TiSiO4 (space group P2) (+2.25% uniaxial strain along [010], other dimensions held) was studied in PBE0, where its calculated band gap equals 6.44 eV. Within HSE06@PBE, AlBN2 (space group P3m1, No. 156) (at 5 GPa) is found to have a calculated band gap of 5.27 eV. Mg2Cd2HgSe5 (space group R3m, No. 160) (on the lattice of Mg2Cd2HgS5) was studied in PBE+D3(BJ), where its calculated band gap equals 0.75 eV. Bi2PbHfO6 (space group R-3, No. 148) (at 3 GPa) was studied in DFT-PBEsol, where its calculated band gap equals 1.24 eV. La2PN (space group P4/mmm, No. 123) was studied in DFT (LDA), where its calculated band gap equals 0.00 eV. BaPbZr2O6 (space group P4/mmm, No. 123) (-4.5% uniaxial strain along [110]) was studied in DFT-PBEsol, where its calculated band gap equals 2.93 eV. A sheet of WS2 was studied in DFT-HSE06, where its calculated band gap equals 2.58 eV. WMoS4 (space group P-6m2) (+2.4% biaxial strain in the (0001) plane) was studied in DFT-r2SCAN, where its calculated band gap equals 0.54 eV. Experimentally, unstrained WMoS4 (alloy, P63/mmc) has a band gap of 1.4 eV (photoluminescence at ambient conditions).